First-principles data

(11-20)-oriented Ge3SSeTe surface [P3m1], 9.9 Å thick layer / HSE06 / theoretical VBM–CBM gap 0.93 eV
(100)-oriented AuTlSe2 surface [I-4m2], 3.7 Å thick layer / r2SCAN (remark: doubtful: the cells may differ in a second way, such as a distortion that only some of them made, so their differences needn't come from the stated change) / work function φ 5.60 eV
MgCl2 [P42/mnm], S substituting for Cl, under -1% of biaxial strain in the (001) plane, 1 in 16 / PBE / total magnetic moment per cell 1 μ_B / max. atomic spin moment m_s 0.517 μ_B
HfZrTi2Si8 [C222], neutral Ti vacancy, 36-atom cell, chemical potentials of the pure elements / PET-OMat-S (machine-learned potential) / formation energy E_f 3.91 eV
In4P2AsSb [Pmm2] / PET-OMat-S (machine-learned potential) / formation energy -0.17 eV per atom
(111)-oriented lanthanum hexaboride surface [Pm-3m], 7.2 Å thick layer / r2SCAN+rVV10 (remark: doubtful: it includes the strain energy of another functional's geometry) / surface formation energy 1.88 J/m²
rutile tin dioxide [P42/mnm], Cl substituting for O, (001)-oriented, in-plane biaxial strain of -0.8%, 1 of 16 sites doped / LDA (remark: doubtful: it includes the strain energy of another functional's geometry) / energy of substitution 4.13 eV
(001)-oriented rock-salt titanium nitride surface, 12.6 Å thick layer / WC / electronic DOS in a window of about ±0.2 eV centered on the Fermi energy 0.350 states/eV per atom
(101)-oriented ThCr2Si2-type BaRh2As2 surface [I4/mmm], 7.7 Å thick layer / PBEsol / average nearest-neighbor distance ⟨d_NN⟩ 2.561 Å / vertical distance between the film's topmost and bottommost nuclei 6.589 Å / shortest nearest-neighbor distance 2.347 Å
(001)-oriented KSbS2 surface [C2/c], 8.9 Å thick layer / PBE / average nearest-neighbor distance ⟨d_NN⟩ 2.635 Å / vertical distance between the film's topmost and bottommost nuclei 6.451 Å / shortest nearest-neighbor distance 2.370 Å
Ge3Si3N8 [R3], S substituting for N (next to 3 Si), 1 out of 16 / PBEsol / lattice parameter a 9.593 Å / cell length c 5.788 Å / mean dopant–neighbour distance over the 3 closest atoms 2.195 Å / ΔV/V (per-atom volumes) 5.195 %
HfZrPtS6, neutral Hf vacancy in a sheet, 36-atom supercell / optB88-vdW / ionization potential 6.75 eV
(11-20)-oriented wurtzite silicon carbide surface, hydrogen-terminated film, 7.7 Å thick / HSE06@PBE / theoretical minimum direct band gap 4.048 eV; vs expt.: bulk SiC (cubic, F-43m): smallest direct gap = 6.0 eV (300 K)
Ti2HfCN2 [Immm] / PBE / lattice parameter a 3.096 Å / lattice constant b 4.434 Å / cell length c 9.263 Å / volumetric mass density 8.208 g/cm3 / average nearest-neighbor distance ⟨d_NN⟩ 2.179 Å / shortest nearest-neighbor distance 2.164 Å
willemite-II Si3N4 [I-43d], neutral Si vacancy, 28-atom cell, N-rich / TPSS (remark: doubtful: it includes the strain energy of another functional's geometry) / formation energy E_f 7.74 eV
wurtzite aluminum phosphide / PBE+D3 / theoretical minimum direct band gap 2.411 eV; vs expt.: AlP (zincblende, F-43m): smallest direct gap = 3.63 eV (at zone centre, extrapolated to 0 K)
AlInO3 [P63/mmc] / r2SCAN / volume 10.9 A^3/atom
(11-20)-oriented InAlN2 surface [P3m1], 8.3 Å thick layer / HSE06 / ionization potential 5.98 eV
WMo3N4 [Cm], Sn substituting for W (site 1 of 2), 1 out of 4 / r2SCAN+SOC / electronic DOS in a window of about ±0.4 eV centered on the Fermi energy 0.353 states/eV per atom
tetragonal Mn2Sb [P4/nmm] / optB88-vdW (remark: not the ground state) / electronic DOS in a window of about ±0.4 eV centered on the Fermi energy 0.899 states/eV per atom / spin polarization near E_F -25.47 % / max. atomic spin moment m_s 3.645 μ_B; vs expt.: ordered moment = 3.87 μB (Cu2Sb type, for Mn, M(II) site)
AgAuO [Cmme] / HSE03 / theoretical largest energy gap near the Fermi level 1.366 eV / theoretical energy separation between the highest filled and lowest empty states 1.366 eV
(110)-oriented zinc telluride surface [F-43m], 6.4 Å thick layer / PBE / ionization potential 5.25 eV; vs expt.: ionisation energy = 5.76 eV ((110) face)
TiO2 [Pnma], (001) surface, 4.5 Å film / PBE / electron affinity χ 4.20 eV; vs expt.: TiO2 (rutile, P42/mnm): electron affinity = 4 eV
AlIn3Sb3As [R3m] / revPBE+D3(BJ) (remark: doubtful: it includes the strain energy of another functional's geometry) / formation energy referenced to the P-43m phases of In4Sb3As and Al4Sb3As 6.222 meV per atom